Simulation summary

Formula  Space group  Theory  Mean atomic volume [A^3/atom]  experiment
V2TaTiO8  P2/m  DFT-PBEsol  10.5  -
Ca2MgP2O8  R-3m  revTPSS  11.1  -
Zn5Ca  P6/mmm  DFT-PBE  17.9  -
GaIn4Sb2As3  Cm  PBEsol+D3(BJ)  29.0  -
MgCaGe  F-43m  DFT-r2SCAN  25.7  -
Ni2B  I4/mcm  DFT-PBEsol  8.5  volume = 8.82 Å³/atom (diffraction)
Ni2GeO4  Fd-3m  PET-OMat-S (machine-learned potential)  10.3  -
θ-TaN  P-6m2  rVV10  11.2  volume = 10.78 Å³/atom (diffraction)
Ge  I41/amd  DFT-PBEsol  23.5  Ge (Fd-3m): volume = 22.63 Å³/atom (diffraction)
LaPb2PO6  Fm-3m  MACE-MPA-0 (machine-learned potential)  13.7  -
monoclinic WP2  -  PET-MAD-S 1.6 (machine-learned potential)  14.7  volume = 14.60 Å³/atom (diffraction)
AlBN2  P3m1  PET-MAD-S 1.6+D3(BJ) (machine-learned potential)  8.1  -
ordered Cd0.4Zn0.6S  R3m  DFT-PBEsol  21.3  -
Sc2AlGaO6  Cm  SevenNet-l3i5 (machine-learned potential)  11.9  -
beta-Ta2N  -  DFT-PBE  13.5  -
SnGeSi2O8  C2  SevenNet-l3i5+D3(BJ) (machine-learned potential)  16.1  -